| Crystal | Space group | System | Functional | Result | lab value |
|---|---|---|---|---|---|
| (11-20)-oriented GaAl₂Sb₃ surface | #156 | thickness t = 6.5 Å | PBEsol | average nearest-neighbor distance ⟨dNN⟩ 2.659 Å; distance between the top and bottom atomic planes of the slab 4.899 Å; minimum nearest-neighbour distance 2.639 Å | - |
| MgZnCd₄O₆ | #8 | - | PBE | ρ_calc 5.800 g/cm3; average nearest-neighbor distance ⟨dNN⟩ 2.085 Å; a 12.90 Å; unit-cell edge length b 3.501 Å; unit-cell edge length c 8.302 Å; angle β between the conventional lattice vectors a and c 104.0 ° | - |
| (10-10)-oriented ScHf₅ surface | #189 | thickness t = 4.8 Å | PBEsol | WF 3.48 eV | - |
| WMoS₃Se | #156 | Fe_{Mo}, sublattice concentration 1/4 | r2SCAN+rVV10 | total magnetization of the cell 2.093 Bohr magnetons; largest local spin magnetic moment μ_spin 2.455 Bohr magnetons | - |
| In₅GaSb₆ | #6 | - | PET-OMat-S (machine-learned potential) | enthalpy of formation -0.11 eV/atom | - |
| B1 AlAs | - | Si_{Al}, sublattice concentration 1/16 | r2SCAN | substitution energy E_sub 1.05 eV | - |
| WMoSe₄ | #187 | - | mBJ | theoretical largest spacing between adjacent energy levels near the Fermi level 0.939 eV; theoretical highest occupied to lowest unoccupied eigenvalue gap 0.939 eV | Mo0.5W0.5Se2 (monolayer, P63/mmc): optical gap 1.63 eV (monolayer, 12 K, photoluminescence) |
| Si₅C₂Ge₂Sn | #160 | B_{C} (site 1 of 2), 16.7% B doping | r2SCAN | density of states within about 0.4 eV of the Fermi energy 0.141 states/eV per atom | - |